## Ni2Cr in P6_3/mmc, #194
PBEsol results
volume: 10.6 Å3/atom

## GaBP2 in R3m, +1% biaxial strain in the (10-10) plane
r2SCAN results
volume: 16.1 Å3/atom

## eta-Sn4Au in Ccce, #68
r2SCAN results
volume: 25.5 Å3/atom
lab value: Sn4Au (Aea2): volume = 24.84 Å³/atom (diffraction)

## Sr2IrCd in Cm
MACE-MPA-0 (machine-learned potential) results
volume: 36.4 Å3/atom

## TiTaSi in P4/nmm
PBEsol results
volume: 16.2 Å3/atom

## CdZnBa in C2/m, #12
PBEsol results
volume: 27.2 Å3/atom

## wolframite-type MoMgO4
TM results
volume: 10.9 Å3/atom
lab value: MoMgO4 (C2/m): volume = 13.23 Å³/atom (293 K, diffraction)

## Pb2SnO4 in P1, #1, +4.5% isotropic strain within the (001) plane
LDA results
volume: 17.6 Å3/atom